AM05 gives ZrMo₂Mn (space group F4̄3m, No. 216) (in the unit cell of TiMo₂Mn) a net spin moment of 0.00 μ_B/atom.
HSEsol gives Fe5Pt4Ni (space group Pmmm) a net spin moment of 1.86 μ_B/atom.
WC predicts that CdTiVO₄ (space group Cm, No. 8) (in the unit cell of MnTiVO₄) has a net spin moment of 0.34 μ_B/atom.
Experimentally, unstrained NaFeO2 (R-3m) has a saturation moment per atom of 1.25 μB (in a saturating field, pulsed-field magnetization to 25 T). DFT (r2SCAN) gives sodium ferrite (space group R3̄m, No. 166) (in the unit cell of NaCoO₂) a net spin moment of 1.25 μ_B/atom.
DFT (r2SCAN) predicts that NiCr2SnO6 (space group R3) (+1.5% biaxial strain in the (11-20) plane) has a net spin moment of 0.40 μ_B/atom.
optPBE-vdW gives manganese aluminium boride MAB phase (space group Cmmm, No. 65) ((100) biaxial strain, ε = -2.4%) a net spin moment of 0.08 μ_B/atom.
TM gives Co6N (space group P-31m) a net spin moment of 1.27 μ_B/atom.
optB88-vdW gives La₂CrCu₃P₄ (space group P4̄m2, No. 115) a net spin moment of 0.44 μ_B/atom.
optB86b-vdW gives MnI2 (space group C2/m) (on the lattice of MnAt2) a net spin moment of 0.00 μ_B/atom.
DFT-PBEsol gives Cu₄As₆N₁₂O (space group I4̄3m, No. 217) (pressure: 6 GPa) a net spin moment of 0.06 μ_B/atom.
N12 predicts that Pd₇Ni₃ (space group C2/m, No. 12) has a net spin moment of 0.43 μ_B/atom.
OFR2 gives Pd₂CrTe₄ (space group C2/m, No. 12) (up-up-down-down magnetic structure) a net spin moment of 0.00 μ_B/atom.
hybrid DFT (HSE06) gives LaMnSbO6 (space group P312) (-1% biaxial strain in the (0001) plane) a net spin moment of 0.33 μ_B/atom.
hybrid DFT (HSE06) predicts that MnVCl₄I₂ (space group C2/m, No. 12) has a net spin moment of 0.75 μ_B/atom.
PBEsol+SOC gives Ag₂ReF₆ (space group P3̄m1, No. 164) a net spin moment of 0.32 μ_B/atom.
BLYP predicts that Cs₂NaMnH₆ (space group P3̄m1, No. 164) (120° spin spiral) has a net spin moment of 0.00 μ_B/atom.